{"formula": "K2AlF6", "sg": "P-3m1", "xc": "WC", "bulk modulus B [GPa]": 32}
{"formula": "TiVC", "sg": "Cm", "xc": "PET-OMAD-S (machine-learned potential)", "bulk modulus B [GPa]": 206}
{"formula": "PdIn2", "sg": "Fm-3m", "xc": "DFT-PBEsol", "bulk modulus B [GPa]": 91}
{"formula": "La2CF2", "sg": "P-3m1", "xc": "rVV10", "bulk modulus B [GPa]": 97}
{"formula": "Lu3C", "sg": "Immm", "xc": "DFT-r2SCAN", "bulk modulus B [GPa]": 67}
{"formula": "YGaCO", "sg": "P63mc", "xc": "MACE-MPA-0+D3(BJ) (machine-learned potential)", "bulk modulus B [GPa]": 145}
{"formula": "La2AuAl7", "sg": "P4mm", "xc": "HISS", "bulk modulus B [GPa]": 85}
{"formula": "Sn2PbSi5", "sg": "Cm", "xc": "MACE-MPA-0 (machine-learned potential)", "bulk modulus B [GPa]": 60}
{"formula": "Mg3Cd2ZnO6", "sg": "Amm2", "xc": "r2SCAN+rVV10", "bulk modulus B [GPa]": 137}
{"formula": "TaB2", "sg": "P63/mmc", "measured": "TaB2 (AlB2-type hexagonal, P6/mmm): bulk modulus 336.3 GPa (powder, equation of state from high-pressure X-ray diffraction)", "xc": "DFT-HSE06", "bulk modulus B [GPa]": 302}
{"formula": "MgAg2SiS4", "sg": "I-4", "xc": "DFT-r2SCAN", "bulk modulus B [GPa]": 63}
{"formula": "Cs2AuCl", "sg": "Fm-3m", "xc": "PET-OMat-S (machine-learned potential)", "bulk modulus B [GPa]": 12}
{"formula": "Lu2AuZn", "sg": "Pm", "xc": "MACE-MPA-0 (machine-learned potential)", "bulk modulus B [GPa]": 70}
{"formula": "Li2Pb2S3", "sg": "C2/m", "xc": "LC-ωPBE", "bulk modulus B [GPa]": 30}
{"formula": "CsRb2MgCl5", "sg": "Immm", "xc": "PET-OMat-S (machine-learned potential)", "bulk modulus B [GPa]": 17}
{"formula": "Y2PtP", "sg": "Amm2", "xc": "DFT-PBEsol", "bulk modulus B [GPa]": 110}
{"formula": "Hf6Ag5Au", "sg": "Cmm2", "xc": "DFT-PBEsol", "bulk modulus B [GPa]": 137}
{"formula": "LaRhBN", "sg": "P4/nmm", "xc": "DFT-PBEsol", "bulk modulus B [GPa]": 181}
{"formula": "SnPb", "sg": "P4/mmm", "xc": "LAK", "bulk modulus B [GPa]": 34}
{"formula": "LiTaTe2", "sg": "P63/mmc", "xc": "DFT-PBEsol", "bulk modulus B [GPa]": 57}
{"formula": "TaPSe", "sg": "Immm", "xc": "DFT-PBEsol", "bulk modulus B [GPa]": 145}
{"formula": "NaNbS2", "sg": "P63/mmc", "xc": "PET-OMAD-S (machine-learned potential)", "bulk modulus B [GPa]": 77}
{"formula": "ScPdCuNi3", "sg": "R3m", "xc": "PET-OMat-S (machine-learned potential)", "bulk modulus B [GPa]": 154}
{"formula": "Nb4AsP3", "sg": "C2", "xc": "DFT-PBEsol", "bulk modulus B [GPa]": 197}
{"formula": "zircon-type TiSiO4", "xc": "PET-OMAD-S (machine-learned potential)", "bulk modulus B [GPa]": 228}
{"formula": "SrPbSO6", "sg": "P312", "xc": "HISS+SOC", "bulk modulus B [GPa]": 115}
{"formula": "Co3V2O8", "sg": "P-1", "measured": "Co3V2O8 (Cmce): bulk modulus 122 GPa (powder, high-pressure X-ray diffraction to 9.3 GPa)", "xc": "DFT-PBEsol", "bulk modulus B [GPa]": 82}
{"formula": "Cu5Pb", "sg": "R32", "xc": "SevenNet-0 (machine-learned potential)", "bulk modulus B [GPa]": 104}
{"formula": "Ti4GaGe", "sg": "P-6m2", "xc": "DFT-PBEsol", "bulk modulus B [GPa]": 138}
{"formula": "Pt3Pd3Ag3In2Ga", "sg": "Cmm2", "xc": "DFT-PBEsol", "bulk modulus B [GPa]": 164}
{"formula": "Ag2ZnTiS3Te", "sg": "Cm", "xc": "DFT-PBEsol", "bulk modulus B [GPa]": 58}
{"formula": "zircon ScVO4", "measured": "bulk modulus 178 GPa (zircon, 300 K, high-pressure powder XRD)", "xc": "DFT-PBEsol", "bulk modulus B [GPa]": 161}